In4GaSb4As [I-4m2] by MACE-MPA-0 (machine-learned potential) → lowest optical phonon at the zone centre (negative if imaginary) 38.00 cm⁻¹
Ta$_3$W$_{13}$ [Amm2, #38], +1% uniaxial strain along [010] by EAM (force field) → volume 16.2 Å³/atom
rutile VO2 [P42/mnm] by BEEF-vdW → density of states within about 0.2 eV of the Fermi level 0.538 states/eV per atom, spin polarisation near the Fermi level 99.51 %, largest spin moment on one atom 1.074 μB
Sc3FeO6 [Cmc21] by DFT-r2SCAN (remark: not the ground state) → onset of strong absorption (10 per μm) 3.417 eV, reflectance at 589 nm 16.07 %, refractive index at 589 nm 2.338, extinction coefficient at 589 nm 0.000, refractive index at 193 nm 2.574, extinction coefficient at 193 nm 0.991
beta-Cr2N [P-31m], at 16 GPa by DFT-r2SCAN → lattice constant a 4.689 Å, lattice constant c 4.321 Å, density 7.146 g/cm³, mean distance to the nearest neighbour 1.887 Å, shortest distance from N to its first shell of neighbours 1.880 Å, longest distance from N to its first shell of neighbours 1.910 Å [measured: Cr2N (P-31m) at ambient pressure: density 6.51 g/cm³ (X-ray density); Cr2N (hexagonal, P-31m) at ambient pressure: a = 4.811 Å]
CdZn3Se3Te [Ima2] by GAM → hole mass (harmonic mean over directions) 0.207 m_e, energy relative to the R3m order 2.799 meV/atom
C$_8$H$_6$O$_4$ [P$\bar{1}$, #2] by r2SCAN+D3(BJ) (remark: without LO-TO splitting) → highest zone-center phonon 3242 cm-1
W$_2$V$_2$CN$_3$ [Cmmm, #65] by DFT-r2SCAN → density of states within about 0.2 eV of the Fermi level 0.703 states/eV per atom
LiMgPtSb [F-43m] by MACE-MPA-0 (machine-learned potential) → volume 17.5 Å³/atom
HfNb2Ga4 [Immm] by SG4 → density of states within about 0.2 eV of the Fermi level 0.265 states/eV per atom
NbAg$_2$ [P6/mmm, #191] by OFR2 → formation energy 0.21 eV/atom
Au$_2$PbSb [P4/mmm, #123] by SevenNet-l3i5 (machine-learned potential) → formation energy -0.04 eV/atom
HfMoS2Te2 [P-6m2] by r2SCAN+rVV10 → volume 23.8 Å³/atom
SbNS$_2$Cl$_6$ [Immm, #71] by HSE06+D3 → calculated band gap 2.96 eV
Ta2O5 [C2/m], at 6 GPa by TM → volume 13.2 Å³/atom [measured: Ta2O5 (Pmmm) at ambient pressure: volume 12.73 Å³/atom (diffraction)]
CrSiO3 [Pmma] by vdW-DF-C09 (remark: not the ground state) → magnetic moment 0.80 μB/atom
Nb2Ga [I4/mmm], on the lattice of Nb2Sn by PET-MAD-S 1.6 (machine-learned potential) → shear modulus (Hill average) 40.50 GPa, Young's modulus (Hill average) 106.5 GPa, elastic constant C11 135.7 GPa, elastic constant C12 83.77 GPa, elastic constant C13 63.12 GPa, elastic constant C33 172.4 GPa
Ba$_3$Ga$_4$Ge$_2$ [C2/m, #12] by SevenNet-l3i5 (machine-learned potential) → volume 29.0 Å³/atom
Sc$_2$In$_3$AlN$_6$ [P3m1, #156], +2.4% biaxial strain in the (0001) plane by DD-r2SCANH → calculated smallest direct gap 2.516 eV
Ba$_2$Bi$_2$O$_5$ [P2$_1$/c, #14], at 1.5 GPa by DFT-HSE06 → calculated smallest direct gap 2.971 eV
LiCrS$_2$ [P$\bar{3}$m1, #164], on the lattice of LiCrSe2 by DFT-HSE06 → largest spin moment on one atom 3.093 μB [measured: unstrained LiCrS2 (P-3m1): ordered moment 2.26 μB (for Cr, powder neutron diffraction)]
CoNi$_2$Ga [P4/mmm, #123] by DFT-r2SCAN (remark: without LO-TO splitting) → highest zone-center phonon 281 cm-1
PtAu$_2$Cu$_4$ [Cmmm, #65] by DFT-PBEsol → density of states within about 0.2 eV of the Fermi level 0.332 states/eV per atom
V$_2$Se [P4/nmm, #129] by r2SCAN+D3(BJ) → density of states within about 0.2 eV of the Fermi level 0.743 states/eV per atom